hybrid DFT (HSE06) predicts that the point defect Va_W× (site 1 of 3) in Mo2W4C3 (Cm, #8) (27-atom simulation cell) has a N(E) within ~0.4 eV of E_F of 0.389 states/eV per atom. vdW-DF3-opt2 predicts that Nb2W2Mo (Fmm2) has a calculated band gap of 0.00 eV. DFT (r2SCAN) predicts that a neutral Ca vacancy in Ca3AuAl3Ge2 (P31m) (27-atom cell) has a N(E) within ~0.4 eV of E_F of 0.272 states/eV per atom. DFT (r2SCAN) gives Bi2Sc2K2Se (I4/mmm, #139) a lattice parameter a of 5.093 Å and a c lattice constant of 17.96 Å. MS-PBEl predicts that AuZr(1 0 1) (P4/nmm, #129) (t_film = 12.2 Å) has a workfunction of 4.38 eV. HSEsol gives the (101) surface of Hg2SiS4 (I-42m) (15.1 Å film) a CBM depth below vacuum of 4.51 eV. PET-OMAD-S (machine-learned potential) gives ZnBaOS (Pca2_1, #29) a volume per atom of 20.6 Å^3/atom. Measurements on ZnBaOS (Cmcm) find a volume of 19.47 Å³/atom (240 K, diffraction). DFT-PBEsol gives W3Cr3B8 (P-1, #2) an average distance between W and its 7 nearest neighbours of 2.281 Å. HSE06+D3 gives a 2D sheet of Sc2Se3 (P-3m1, #164) (3-layer) an ionization potential of 6.95 eV. r2SCAN+D4 gives Al2La3Mg(10-10) (P-3m1, #164) (t_film = 9.3 Å) a N(E) within ~0.2 eV of E_F of 0.785 states/eV per atom. DFT-PBEsol gives CsCl-type NpAs a N(E) within ~0.4 eV of E_F of 2.421 states/eV per atom, a spin polarization around the Fermi energy of 89.98 % and a maximum local spin moment of 3.494 μ_B. When NpAs (NaCl type, Fm-3m) is measured, the ordered moment is 2.5 μB (single crystal, for Np, field-induced ferromagnetic state at 50 kOe, neutron diffraction). DFT-PBEsol predicts that TiRb2Sb2 (Ibam, #72) has a formation energy from the elements of -0.41 eV per atom. DFT (LDA) predicts that Sn2Ti3N5(1 0 0) (C2/m, #12) (t_film = 5.0 Å) has a N(E) within ~0.2 eV of E_F of 0.230 states/eV per atom. DFT-PBEsol predicts that a neutral O vacancy (site 3 of 3) in Ba3Sc2O7 (I4/mmm) (24-atom cell, from the pure elements) has an energy of formation of -0.04 eV. DFT-PBEsol gives AuRb4Br2Cl (P2/m, #10) a formation energy from the elements of -1.43 eV per atom. hybrid DFT (HSE06) gives the point defect Va_Cl× (site 1 of 2) in orthorhombic PbCsCl3 (Pnma, #62) (pure-element reservoirs, 40-atom supercell) (remark: doubtful: it includes the strain energy of another functional's geometry) an energy of formation of 3.43 eV. DFT (r2SCAN) predicts that the point defect Mg_Ca in Cu3CaSe3 (R-3, #148) (substituted fraction x = 1/4) has a substitution energy of 1.98 eV. r2SCAN+D3(BJ)-ATM+SOC predicts that AgSr4(1 0 1) (I4/m, #87) (t_film = 11.2 Å) has a workfunction of 2.49 eV. DFT-PBEsol gives Ga2Ni2ScLa (P-3m1, #164) a lowest q = 0 optical phonon frequency ν_opt (minus sign if imaginary) of 76.56 cm⁻¹. r2SCAN-L gives the point defect Se_Cl in IrNaCs2Cl6 (P-3m1, #164) (substituted fraction x = 1/18) a total spin moment m_s of the cell of 1.002 μ_B and a maximum local spin moment of 0.383 μ_B. hybrid DFT (HSE06) gives ZrLaTe3 (C2/m, #12) a calculated band gap of 0.00 eV. rVV10 predicts that a 2D sheet of H3CdSI3 (P1, #1) (4-layer) has a cleavage energy E_cl of 0.25 J/m². DFT (r2SCAN) predicts that the point defect Sr_K in RuYKH6 (F-43m, #216) (substituted fraction x = 1/8) (remark: doubtful: the moment doesn't fit the electron count, so bands are partly filled on this k-mesh) has a total spin moment m_s of the cell of 0.778 μ_B and a maximum local spin moment of 0.041 μ_B. DFT (r2SCAN) gives a neutral W-on-Nb antisite (site 2 of 5) in Nb14WZn (P4/mmm) (32-atom cell) a N(E) within ~0.4 eV of E_F of 1.008 states/eV per atom. PET-OMat-S (machine-learned potential) gives Ni3V (Pmmn, #59) a formation energy from the elements of -0.25 eV per atom. DFT (r2SCAN) predicts that Be substituting for Zn in Zn2SiO4 (I-42d) (1 in 8) has a substitution energy of -2.10 eV. r2SCANh gives the point defect Va_Sr× (8-fold site) in AlSr2GeAs (P-1, #2) (30-atom simulation cell) a calculated width of the largest electronic gap close to E_F of 0.974 eV and a calculated HOMO-LUMO energy gap ΔE_HL of 0.974 eV. DFT-PBEsol gives FeCo2(1 0 1) (I4/mcm, #140) (t_film = 3.4 Å) an average distance from each atom to its closest neighbor of 2.252 Å, a film thickness t from the outermost nuclear positions of 2.407 Å and a minimum distance between any two atoms of 2.247 Å. BEEF-vdW gives AlY2(0 1 0) (Pnma, #62) (t_film = 10.1 Å) a surface energy per unit area of 1.21 J/m². WC predicts that NbTaC (P3m1, #156) has a N(E) within ~0.4 eV of E_F of 0.378 states/eV per atom. DFT (r2SCAN) predicts that SrCa3Ge2O8 (Amm2) (remark: doubtful) has a reciprocal of the direction-averaged inverse hole effective mass of 1.317 m₀. DFT (r2SCAN) predicts that the (010) surface of Co4PdNi (Amm2) (5.1 Å film) has a workfunction of 4.53 eV.